At the HSEsol level, GaInAg2O4 (P-3m1) shows a computed band gap of 1.7 eV.
According to DFT-r2SCAN, Cu3Au-type Pt3Ti (+0.5% uniaxial strain along [001]) has a volume of 15 Å³ per atom. When unstrained Pt3Ti (Pm-3m) is measured, the volume is 14.80 Å³/atom (diffraction).
At the DFT-HSE06 level, MnS (P63mc) (remark: not the ground state) shows a volume of 23 Å³ per atom. When MnS (F-43m) is measured, the volume is 21.95 Å³/atom (diffraction).
According to DFT-r2SCAN, BiScS (P4/nmm) has a density of 6.683 g/cm³, a mean distance to the nearest neighbour of 2.643 Å, a lattice constant a of 4.148 Å, a lattice constant c of 8.260 Å and a mean distance from the Bi site to its 4 nearest neighbours of 2.933 Å.
At the DFT-r2SCAN level, Pb2Cu2YBa (P-3m1) shows a formation energy of -0.5 eV per atom.
At the r²SCAN+rVV10 level, Pt2HfS2Se4 (Cm) shows a hole mass (harmonic mean over directions) of 1.246 m_e.
At the DFT-r2SCAN level, Ti4BC (Imma) shows a lattice constant a of 6.137 Å, a lattice constant b of 6.237 Å, a lattice constant c of 8.768 Å, a density of 4.241 g/cm³, a mean distance to the nearest neighbour of 2.127 Å and a shortest distance from Ti to its first shell of neighbours of 2.118 Å.
At the EAM (force field) level, AuPd5 (C2/m) shows a shear modulus (Hill average) of 43.10 GPa, a Young's modulus (Hill average) of 120.0 GPa, a Poisson's ratio (Hill average) of 0.392, a longitudinal speed of sound in a polycrystal of 4.257 km/s, a transverse speed of sound in a polycrystal of 1.795 km/s and an elastic Debye temperature of 244.6 K.
According to DFT-PBEsol, Ni2RuTi2Si5 (I4mm) (I4mm order with 56% unlike pairs) has a computed band gap of 0.0 eV.
According to DD-PBE0, GaSr2BaO4F (I4/mcm) has a computed smallest direct gap of 6.751 eV.
According to DD-r²SCANH, Mo2WSe6 (P-6m2) has a computed band gap of 1.5 eV.
At the HSEsol level, MoTaC2 (P-6m2) shows a computed band gap of 0.0 eV.